First-principles data

Formula, Symmetry, Case, Functional, Remark, Result, measured
Na4CuCl5, R3m, -, hybrid DFT (HSE06), -, V/N 27.6 Å^3/atom, -
Y₂MnPt₃Si₄, "P4̄m2, tetragonal", -, LDA+SOC, -, electronic DOS in a window of about ±0.2 eV centered on the Fermi energy 0.508 states/eV per atom, -
Mo₃Au₅, "Pmm2, orthorhombic", -, PET-OMat-S (machine-learned potential), -, E_f 0.16 eV/atom, -
YAlTa₂O₈, "P2, monoclinic", -, DFT (r2SCAN), doubtful: it includes the strain energy of another functional's geometry, E_f -3.34 eV/atom, -
Ti₂W₃Ni, "C2, monoclinic", at 6 GPa, DFT (r2SCAN), -, unit-cell edge length a 5.194 angstrom; b 7.943 angstrom; c-axis lattice parameter 5.001 angstrom; D_calc 13.04 g/cc; mean nearest-neighbour distance 2.593 angstrom; shortest Ti nearest-neighbour distance 2.592 angstrom, -
Sc₂TiInO₆, "R3, rhombohedral", -, DFT (r2SCAN), -, V/N 11.8 Å^3/atom, -
La6Co2Pd, P-31m, -, SevenNet-0 (machine-learned potential), doubtful: it relaxed to a cell whose proportions differ from the given one's by over 8%, V/N 31.7 Å^3/atom, -
C₁₈F₁₂, "C2/c, monoclinic", -, DFT (LDA), doubtful, average electron effective mass 7.09 mₑ, -
InGa₂Sc₃N₆, "Amm2, orthorhombic", -, r2SCAN-L, -, calculated direct band gap 0.480 eV, -
TiCoGa2, Cmcm, -, DFT (PBEsol), without LO-TO splitting, maximum zone-center phonon frequency (no LO-TO splitting) 304 cm-1, -
MnCo2Al3, P4/mmm, -, hybrid DFT (HSE06), doubtful: the cell isn't fully relaxed, electronic DOS in a window of about ±0.2 eV centered on the Fermi energy 0.232 states/eV per atom; spin polarization around the Fermi energy 3.98 %; highest spin moment of any atom 4.032 μ_B, -
tetragonal SrZrO₃, -, at 3 GPa, GLLB-SC, -, average electron effective mass 0.76 mₑ, -
CoIn2SiO6, R3, on the lattice of CoIn2GeO6, DFT (PBEsol), doubtful: the gap is so narrow that the bands may be crossed or inverted, calculated band gap 0.10 eV, -
CaWMnP2, I-4m2, "+2% uniaxial strain along [100], other dimensions held", PET-OMat-S (machine-learned potential), -, strain energy Es 2.665 meV/atom; uniaxial stress σ (positive in tension) 2.321 GPa, -
Sr₃Ti₂O₇, "Imm2, orthorhombic", on the lattice of Ca3Ti2O7, DFT (r2SCAN), -, average electron effective mass 0.61 mₑ, -
MgInF5, C2/c, -, DFT (PBEsol), -, calculated band gap 4.54 eV, -
CoPd₂Ni₉, "P4/mmm, tetragonal", -, MACE-MPA-0 (machine-learned potential), -, V/N 11.8 Å^3/atom, -
VAu₅Ag₂, "I4/mmm, tetragonal", -, DFT (PBEsol), -, electronic DOS in a window of about ±0.2 eV centered on the Fermi energy 0.697 states/eV per atom; spin polarization around the Fermi energy 51.41 %; highest spin moment of any atom 2.241 μ_B, -
Rb₂VCl₂Br₄, "I4/mmm, tetragonal", spins up-up-down, DFT (r2SCAN), -, net magnetic moment μ 0.04 μB/atom, -
Cu₂GeSeS₂, "Cc, monoclinic", -, AM05, doubtful: it includes the strain energy of another functional's geometry, E_f -0.26 eV/atom, -
C6H8Br2N2Ni, P2/c, -, rSCAN, doubtful, reciprocal of the direction-averaged inverse hole effective mass 2.966 mₑ, -
shandite-type Co₃Sn₂S₂, -, -1.5% biaxial strain in the (10-10) plane, DFT (r2SCAN), -, net magnetic moment μ 0.14 μB/atom, "unstrained Co3Sn2S2 (R-3m): saturation moment per atom = 0.1412 μB (single crystal, 50 K, saturation magnetisation from M-H loop)"
TaNb₂VN₄, "Pmm2, orthorhombic", +3% biaxial strain in the (001) plane, DFT (r2SCAN), -, unit-cell edge length a 2.996 angstrom; b 5.824 angstrom; c-axis lattice parameter 4.944 angstrom; D_calc 9.116 g/cc; mean nearest-neighbour distance 2.186 angstrom; shortest V nearest-neighbour distance 2.174 angstrom, -
WNi7, Fm-3m, +0.8% uniaxial strain along [111], hybrid DFT (HSE06), doubtful, highest spin moment of any atom 1.039 μ_B, -